Simulation summary

r²SCAN run on AuYAs (space group P6_3/mmc) finished: volume per atom = 21.8 A^3/atom
r²SCAN run on SrBiO2I (space group Cmcm) finished: volume per atom = 23.3 A^3/atom [experimental value: volume 22.80 Å³/atom (diffraction)]
r²SCAN run on TaNi2Pt (space group I4/mmm) finished: volume per atom = 13.3 A^3/atom
r²SCAN+D4 run on ordered Ga0.5Al0.5Se (space group P-3m1) finished: volume per atom = 25.0 A^3/atom
HSE06 run on Cs2CuSbCl6 (space group Fm-3m) finished: volume per atom = 28.9 A^3/atom
r²SCAN run on lead orthosilicate (space group C2) finished: volume per atom = 20.1 A^3/atom
r²SCAN+rVV10 run on Al2O3 (space group P-3m1) finished: volume per atom = 9.4 A^3/atom [experimental value: Al2O3 (R-3c): volume 8.50 Å³/atom (diffraction)]
r²SCAN+rVV10 run on GaGeTe3 (space group R-3) finished: volume per atom = 29.6 A^3/atom
r²SCAN+rVV10 run on CsTlC4 (space group Immm) finished: volume per atom = 22.1 A^3/atom
r²SCAN run on SnCuIrSb (space group P3m1) finished: volume per atom = 19.4 A^3/atom
r²SCAN run on elpasolite dipotassium sodium hexafluoroaluminate finished: volume per atom = 13.2 A^3/atom [experimental value: volume 13.36 Å³/atom (diffraction)]
r²SCAN+rVV10 run on Pt2Mg3Li (space group Pn-3m) finished: volume per atom = 19.3 A^3/atom